First-principles data

r2SCAN+U gives orthorhombic lithium cobalt vanadium oxide (LiCoVO4) (Imma) a lower of the donor d fraction at the top of the valence band and the acceptor d fraction at the bottom of the conduction band of 61 %. r²SCAN predicts that orthorhombic lead dihydroxide (Pb(OH)2) (Fdd2) has an average volume per atom of 13.1 Å^3/atom. vdW-DF-cx predicts that 1T-niobium(IV) selenide (P-3m1) has an average volume per atom of 21.1 Å^3/atom. Measurements on NbSe2 (P-6m2) find a volume of 22.24 Å³/atom (diffraction). GGA-PBE gives orthorhombic rhodium orthovanadate (RhVO4) (Cmmm) a formation enthalpy of -1.58 eV per atom. r²SCAN gives double perovskite Ba2O6PrTa (C2/m) (remark: 4f moments left out) a net magnetic moment μ of 0.00 Bohr magnetons per atom. r2SCAN+U fit to orders gives tetragonal CoF3He (P4/mbm) (transition: Néel) a Curie-Weiss temperature from energy mapping of -889 K, a magnon bandwidth from energy mapping of 105 meV and a spin-wave speed c from a spin model fitted to the energies of magnetic orderings of 35.1 km s⁻¹. HSE06 predicts that monoclinic O5Pb2Se (C2/m) has a calculated Eg of 3.64 eV. r²SCAN gives Cu5Pd2O8 (Immm) an average volume per atom of 12.7 Å^3/atom. r2SCAN+U gives tetragonal CrF6Tl2Zn (P4/mmm) a net magnetic moment μ of 0.00 Bohr magnetons per atom. r²SCAN predicts that monoclinic Be2BrF3 (P21) has a volumetric mass density of 2.75 g/cc and an energy above the lowest-energy combination of other phases of 22 meV per atom. HSE06 predicts that tetragonal CaCsSb (P4/nmm) has a calculated Eg of 2.35 eV. r2SCAN with spin-orbit coupling gives trigonal Ca2I6Th (P3m1) an Eg (r2SCAN+SOC) of 0.44 eV. r²SCAN gives BaMnSi (P4mm) a net magnetic moment μ of 0.00 Bohr magnetons per atom. HSE06 gives trigonal AgCl2Cs (P3121) a calculated direct band gap of 3.81 eV. GGA-PBE predicts that rhombohedral hafnium(I) chloride (HfCl) (R-3m) has a volumetric mass density of 7.13 g/cc, an energy above the lowest-energy combination of other phases of -106 meV per atom, a cohesive energy per atom of 5.20 eV per atom and a total DOS at the Fermi energy of 0.20 per eV per atom. r2SCAN+rVV10 predicts that tetragonal CaCd2Po4Zn (I-42m) has an average volume per atom of 38.0 Å^3/atom.